Calculated properties

Crystal; Symmetry; Method; Result; measured
AsOBr; C2; r2SCAN+D4; "volumetric mass density 3.50 g/cm³; decomposition energy ΔE_d (compound minus competing phases) 51 meV atom⁻¹"; -
CuAlF5; Pmmm; r2SCAN meta-GGA; volume per atom 11.4 Å3/atom; -
potassium hexachloroniobate(IV); P21/c; a test of r2SCAN's magnetic order (no splitting calculated); mean altermagnetic spin-splitting energy calculated with the HSE06 hybrid functional 0.000 eV; -
BeGeN2; Pna21; DD-r2SCANH with spin-orbit coupling; calculated bandgap energy 5.73 eV; BeGeN2 (Pmc21): band gap = 4.9 eV (powder, diffuse reflectance)